{"compound": "CsCl-type RbBr", "experiment": "RbBr (rocksalt, Fm-3m): band gap 7.4 eV", "method": "hybrid DFT (HSE06)", "theoretical smallest valence-to-conduction band gap at the same k-point [eV]": 5.450}
{"compound": "Si3C", "space_group": "P-4m2", "method": "DFT-PBEsol", "remark": "without LO-TO splitting", "highest phonon wavenumber at q = 0 (without LO–TO splitting) [cm^-1]": 620}
{"compound": "GaMo6As", "space_group": "Pm-3", "system": "biaxially strained by -1% in the (001) plane", "method": "DFT-PBE", "volumetric mass density [g/cm³]": 9.928, "average distance from each atom to its closest neighbor [Å]": 2.537, "shortest Mo–neighbor distance in the first coordination shell [Å]": 2.452, "maximum distance from Mo to its first-shell neighbors [Å]": 3.043, "εzz (z normal to the (001) plane) [%]": 0.725}
{"compound": "MgCdSeTe", "space_group": "Pmm2", "system": "on the lattice of MgZnSeTe", "method": "PET-OMat-S (machine-learned potential)", "lowest zone-center optical phonon frequency (negative if imaginary) [cm^-1]": 27.41}
{"compound": "Au3Ba2Sb3O8", "space_group": "R32", "system": "at 7.5 gigapascals", "method": "PW91", "DOS within ~0.4 eV of EF [states/eV per atom]": 0.348}
{"compound": "ordered Hf0.4Zr0.6O2", "space_group": "R-3m", "system": "+3% (0001) biaxial strain, out-of-plane dimension fixed", "method": "DFT-PBEsol", "electron effective mass [mₑ]": 0.93}
{"compound": "AlScP2", "space_group": "R-3m", "system": "at the lattice parameters of ScAlAs2", "method": "DFT-PBE", "average distance from each atom to its closest neighbor [Å]": 2.669, "average distance from the P site to its 6 nearest neighbors [Å]": 2.702}
{"compound": "rock salt HgTe", "method": "DFT (LDA)", "remark": "doubtful", "energy difference ΔE with respect to the wurtzite phase [meV per atom]": -104.5}
{"compound": "ordered GeSe0.5Te0.5", "system": "isolated sheet", "method": "DFT (LDA)", "harmonic mean of the directional hole effective masses [mₑ]": 0.068}
{"compound": "Ni6Pd3Fe2Mn", "space_group": "Pm", "system": "+0.75% [001] uniaxial strain", "method": "MACE-MPA-0 (machine-learned potential)", "strain-induced change in total energy [meV per atom]": 0.414, "axial stress under uniaxial loading (tensile positive) [GPa]": 1.400}
{"compound": "semi-Heusler MnCuSb", "experiment": "a = 6.066 Å (cubic fluorite-like)", "method": "DFT-PBE", "remark": "not the ground state", "volumetric mass density [g/cm³]": 7.072, "average distance from each atom to its closest neighbor [Å]": 2.636, "lattice parameter a [Å]": 6.088, "average distance from the Cu site to its 8 nearest neighbors [Å]": 2.636}
{"compound": "ordered Hf0.2Zr0.8N", "space_group": "R-3m", "system": "biaxially strained by -1% in the (0001) plane", "method": "DFT-PBE", "V/N [A^3/atom]": 11.9}
{"compound": "Al3Sc4N7", "space_group": "R-3m", "system": "R-3m-ordered, unlike-pair fraction 43%", "method": "SCAN", "theoretical smallest valence-to-conduction band gap at the same k-point [eV]": 2.066}
{"compound": "PtCuSn2", "space_group": "Pnnm", "system": "-1.5% biaxial strain in the (001) plane", "method": "DFT-PBE", "lattice parameter a [Å]": 5.215, "cell length b [Å]": 7.003, "lattice parameter c [Å]": 4.320, "volumetric mass density [g/cm³]": 10.44, "average distance from each atom to its closest neighbor [Å]": 2.660, "shortest Pt–neighbor distance in the first coordination shell [Å]": 2.607}
{"compound": "NbScO4", "space_group": "P-4m2", "system": "at 16 gigapascals", "experiment": "NbScO4 (P2/c): optical gap 4.8 eV (from a fit with excitons, not a Tauc plot, at room temperature, by diffuse reflectance, on a powder)", "method": "DFT-PBE", "theoretical smallest valence-to-conduction band gap at the same k-point [eV]": 2.274}
{"compound": "NaGaSSe", "space_group": "R3m", "method": "PBE+D3(BJ)", "V/N [A^3/atom]": 23.5}
{"compound": "ordered Sb0.5P0.5AsGa", "space_group": "Cm", "method": "DFT (LDA)", "theoretical VBM–CBM gap [eV]": 0.00}
{"compound": "Sn3AgAu7Ni5", "space_group": "Amm2", "method": "r2SCAN+rVV10", "remark": "doubtful: it includes the strain energy of another functional's geometry", "heat of formation [eV/atom]": 0.08}
{"compound": "NbS2", "space_group": "P-3m1", "method": "PBE+D3(BJ)", "V/N [A^3/atom]": 18.2}
{"compound": "VMoN2", "space_group": "Pmm2", "method": "WC", "theoretical VBM–CBM gap [eV]": 0.00}
{"compound": "ordered In0.25Ga0.5Al0.25Sb", "space_group": "Pmm2", "method": "PW91", "remark": "doubtful: the gap is so narrow that the bands may be inverted", "electron effective mass [mₑ]": 0.02}
{"compound": "ordered NiGe0.5Si0.5", "space_group": "Pmc21", "system": "biaxially strained by +2.4% in the (001) plane", "method": "rev-vdW-DF2", "V/N [A^3/atom]": 13.3}
{"compound": "ordered AlP0.25As0.75", "space_group": "Pmm2", "system": "at the lattice parameters of Ga4PAs3", "method": "TPSS", "theoretical VBM–CBM gap [eV]": 1.35}
{"compound": "NiFeB2", "space_group": "Pmc21", "system": "applied [001]–[010] shear of +0.75%", "method": "DFT-PBE", "remark": "doubtful", "DOS within ~0.2 eV of EF [states/eV per atom]": 0.215}